{"formula": "hexagonal InNi₂", "case": "under an applied pressure of 8 GPa", "xc": "MACE-MPA-0 (machine-learned potential)", "volume [Å³/atom]": 13, "experiment": "InNi2 (P63/mmc) at ambient pressure: volume 12.97 Å³/atom (diffraction)"}
{"formula": "Co₂Fe₃V₃", "sg": "#115", "xc": "MACE-MPA-0 (machine-learned potential)", "volume [Å³/atom]": 12}
{"formula": "SrCaHf2O6", "sg": "Fm-3m", "xc": "PBEsol", "volume [Å³/atom]": 14}
{"formula": "Hf₂SrBaO₆", "sg": "#38", "xc": "LDA", "volume [Å³/atom]": 14}
{"formula": "B2AlN3", "sg": "P3m1", "xc": "PBEsol", "volume [Å³/atom]": 7}
{"formula": "AlNaSi", "sg": "#129", "case": "+1.5% isotropic strain within the (001) plane", "xc": "LDA", "volume [Å³/atom]": 20, "experiment": "unstrained AlNaSi (P4/nmm): volume 21.03 Å³/atom (diffraction)"}
{"formula": "anatase (titanium dioxide)", "case": "under uniaxial strain of -1% in the [001] direction", "xc": "PET-OMAD-S (machine-learned potential)", "volume [Å³/atom]": 11, "experiment": "unstrained TiO2 (I41/amd): volume 11.35 Å³/atom (298 K, diffraction)"}
{"formula": "GeSi₂O₆", "sg": "#5", "xc": "vdW-DF-C09", "volume [Å³/atom]": 12}
{"formula": "Pb₂CaTeO₆", "sg": "#225", "xc": "PBE", "volume [Å³/atom]": 15}
{"formula": "SnMgO₂", "sg": "#99", "xc": "LDA", "volume [Å³/atom]": 17}
{"formula": "Ti₂ZrHfO₈", "sg": "#6", "case": "under uniaxial strain of +2% in the [001] direction", "xc": "MACE-MPA-0+D3(BJ) (machine-learned potential)", "volume [Å³/atom]": 19}
{"formula": "SnHfS₂Se₂", "sg": "#6", "case": "under uniaxial strain of +2% in the [001] direction", "xc": "PBE+D3(BJ)", "volume [Å³/atom]": 24}
{"formula": "WMoSSe3", "sg": "P3m1", "case": "+1% uniaxial strain along [11-20]", "xc": "GFN1-xTB (tight binding)", "volume [Å³/atom]": 19}
{"formula": "ordered Sn₀.₂Ge₀.₁Si₀.₇", "sg": "#160", "case": "+1.5% isotropic strain within the (0001) plane", "xc": "r2SCAN", "volume [Å³/atom]": 24}
{"formula": "EuZn2CSe", "sg": "P3m1", "xc": "PBE", "volume [Å³/atom]": 18}
{"formula": "CaI₂ (calcium iodide)", "sg": "#58", "case": "under uniaxial strain of -0.8% in the [010] direction", "xc": "PET-MAD-S 1.6 (machine-learned potential)", "volume [Å³/atom]": 41}
{"formula": "Ti6TaVC4", "sg": "Cm", "case": "at 6 GPa", "xc": "r2SCAN", "volume [Å³/atom]": 13}
{"formula": "ordered Nb₀.₅Ta₀.₅Al₃", "sg": "#12", "case": "+1% isotropic strain within the (001) plane", "xc": "PBE", "volume [Å³/atom]": 16}
{"formula": "ZnCdSSe", "sg": "#156", "xc": "WC", "volume [Å³/atom]": 23}
{"formula": "hexagonal sodium antimonide", "sg": "#194", "case": "+2.4% isotropic strain within the (112̄0) plane", "xc": "PBEsol", "volume [Å³/atom]": 30, "experiment": "unstrained Na3Sb (P63/mmc): volume 29.48 Å³/atom (diffraction)"}
{"formula": "AlGaO3", "sg": "R3c", "case": "-2% biaxial strain in the (11-20) plane", "xc": "PBE+D3", "volume [Å³/atom]": 9}
{"formula": "Li₄AsH", "sg": "#88", "case": "under uniaxial strain of -1.5% in the [001] direction", "xc": "AM05", "volume [Å³/atom]": 15}
{"formula": "SrZrNi4P4", "sg": "C2/m", "xc": "PET-OMat-S (machine-learned potential)", "volume [Å³/atom]": 14}
{"formula": "TaTi₂C₂Si", "sg": "#186", "case": "+2.25% isotropic strain within the (0001) plane", "xc": "MACE-MPA-0 (machine-learned potential)", "volume [Å³/atom]": 13}